Simulation summary

## Al1 Ga1 Sr1 Te4 (I222)
LDA results
volume: 31.0 Å³/atom

## Fe2 Ni8 Pd1 Pt1 (P2/m)
LDA results
remark: doubtful: it includes the strain energy of another functional's geometry
energy of formation: 0.00 eV/atom

## NiAs-type PtSn (P63/mmc)
r2SCAN results
volume: 20.2 Å³/atom
measured: volume 19.78 Å³/atom (diffraction)

## In1 Lu1 V1 (Fmm2)
PBEsol results
volume: 20.6 Å³/atom

## Cu1 F1 Ge1 P1 (P4/mmm)
r2SCAN results
elastic constant C33: 315.4 GPa
elastic constant C44: 33.45 GPa
Poisson's ratio (Hill average): 0.255
longitudinal speed of sound in a polycrystal: 5.491 km/s
transverse speed of sound in a polycrystal: 3.148 km/s
elastic Debye temperature: 425.5 K

## Ni2 O4 Pd1 Pt1 (C2/m)
MACE-MPA-0 (machine-learned potential) results
bulk modulus: 133 GPa

## ZrTiO4 (P21/m)
PBE results
volume: 11.2 Å³/atom

## In1 Lu1 N2 (P4/mmm)
PBE results
shear modulus (Hill average): 112.8 GPa
Young's modulus (Hill average): 276.0 GPa
elastic constant C11: 331.7 GPa
elastic constant C12: 67.39 GPa
elastic constant C13: 100.5 GPa
elastic constant C33: 296.5 GPa